Simulation summary

Formula, Space group, Case, lab value, Theory, Remark, Cell volume per atom [Å3/atom]
Pt6SiGe3, "C2/m, no. 12", +0.8% uniaxial strain parallel to [100], -, HSE06 hybrid DFT, -, 16
TiSiC2, "P3m1, no. 156", -1% uniaxial strain parallel to [0001], -, HSE06 hybrid DFT, -, 11
LuInAl2O6, "P-3m1, no. 164", -, -, SevenNet-l3i5 (machine-learned potential), -, 11
RaSrSTe, "R3m, no. 160", +1% uniaxial strain parallel to [0001], -, r²SCAN+rVV10, -, 36
Pd7Cd, "Fm-3m, no. 225", -, -, MACE-MPA-0 (machine-learned potential), -, 16
Zr2SiAsTe2, "P-4m2, no. 115", "biaxial ε∥ = +1.5%, (001) plane", -, rVV10, -, 24
LiYS2, P4/mmm, -, -, HSE06 hybrid DFT, -, 20
Mg2SeTe, R-3m, -1.6% biaxial strain in the (0001) plane, -, PET-OMAD-S (machine-learned potential), -, 22
Hf3TiSe8, "P1, no. 1", -, -, SevenNet-0+D3(BJ) (machine-learned potential), -, 22
TiCu2Zn, "F-43m, no. 216", -, -, SevenNet-0 (machine-learned potential), -, 14
YZn2Ga2, "I4/mmm, no. 139", -, -, DFT-LDA, -, 17
Ta5Ni2, "I4/mmm, no. 139", -, -, GGA-PBEsol, -, 16
SrLaAg2Ga2, P-3m1, -, -, HSE06 hybrid DFT, doubtful: it relaxed to a cell whose proportions differ from the given one's by over 8%, 25
SO2 (sulphur dioxide), "P2_1, no. 4", external pressure of 1.5 GPa, "SO2 (Aea2) at ambient pressure: volume 18.45 Å³/atom (143 K, diffraction)", DFT-LDA, doubtful: it relaxed to a cell whose proportions differ from the given one's by over 8%, 14
Al2S2Te, I41md, -, -, PET-MAD-S 1.6 (machine-learned potential), -, 26
Ag2TeI4, "I4/m, no. 87", -, -, MACE-MPA-0 (machine-learned potential), -, 40